Computed values

crystal & space group & system & functional & remark & calculated band gap [eV] & measured \\
\hline
LiInS2 & R3m & (11-20) surface, 3.8 Å film & HSE06@PBE & - & 4.00 & bulk LiInS2 (orthorhombic, Pna21): band gap 3.57 eV (direct) \\
rutile-type SiO$_2$(100) surface & - & 8.4 Å thick film & PBE & - & 4.70 & bulk SiO2 (P42/mnm): optical gap 8.75 eV (single crystal, 290 K, optical absorption threshold) \\
Al$_3$As$_2$Bi & I$\bar{4}$m2, no. 119 & - & LAK & - & 1.32 & - \\
epsilon-GaTe & - & nanosheet, 1 ML & HSE06@PBE & - & 2.12 & GaTe (C2/m): band gap 1.67 eV (nanostructure, 4 layers, room-temperature photoluminescence peak) \\
WCTe & Cmc2$_1$, no. 36 & - & PBEsol & - & 0.00 & - \\
PbGeSe$_2$ & Pmc2$_1$, no. 26 & - & HSE06@PBE & - & 1.14 & - \\
Ge$_2$SSe & Pmc2$_1$, no. 26 & nanosheet, 4L & HSE06@PBE & - & 1.24 & bulk Ge2SSe (alloy, Pnma): band gap 1.38 eV (polarised absorption and photoreflectance) \\
Pt$_3$Hg(111) surface & Pm$\bar{3}$m, no. 221 & 11.6 Å thick film & r2SCAN & - & 0.00 & - \\
pyrite-type NiS2 & Pa-3 & (001) surface, 11.0 Å film & PBEsol & - & 0.00 & bulk NiS2 (pyrite, Pa-3): band gap 0.3 eV \\
LiAu$_3$ & - & thin film exposing the (111) face, about 9 Å thick, with aluminum in place of the outermost gold & PBEsol & - & 0.00 & - \\
tetragonal AgInSe$_2$(110) surface & - & 6.6 Å thick film & HSE06 & - & 2.21 & bulk AgInSe2 (chalcopyrite, I-42d): band gap 1.24 eV (300 K) \\
Al$_2$AsSb(11$\bar{2}$0) surface & R3m, no. 160 & 8.5 Å thick film & HSE06 & - & 1.54 & - \\
hexagonal GeO$_2$ & - & - & r2SCAN & - & 3.86 & band gap 6.6 eV (hexagonal, quartz type) \\
Pb5Se4Te & C2/m & - & HSE06@PBE & - & 0.65 & - \\
AlBN$_2$ & - & thin film exposing the (010) face, ~10 Å thick, indexed on the ordered crystal's axes, outermost Al replaced by In & PBE & - & 0.00 & - \\
β-MoGe2 & I4/mmm & (110) surface, 4.7 Å film & PBEsol & - & 0.00 & bulk MoGe2 (phase not stated): band gap 0 eV (metallic, no gap) \\
TaNi$_2$ & - & thin film exposing the (110) face, about 11 Å thick, with aluminum in place of the outermost nickel & PBE & - & 0.00 & - \\
SiCO$_4$(110) surface & C222$_1$, no. 20 & 4.4 Å thick film & PBE0@PBE & - & 9.08 & - \\
inverse Heusler Cr$_2$CoAl(110) surface & - & 8.1 Å thick film & PBEsol & doubtful & 0.00 & - \\
TaB & - & thin film exposing the (110) face, about 11 Å thick, with hafnium in place of the outermost tantalum & PBE & - & 0.00 & - \\
PdTeSe & P3m1 & (11-20) surface, 9.8 Å film & PBEsol & - & 0.00 & - \\
La$_2$BiO$_2$(100) surface & I4/mmm, no. 139 & 4.1 Å thick film & RPBE+D3 & - & 0.00 & - \\
TiGa3 & - & (100) film, about 8 Å thick, with Ge for the outermost Ga & PBEsol & - & 0.00 & - \\
HfGeSn4N8 & Pm & - & HSE06 & - & 1.64 & - \\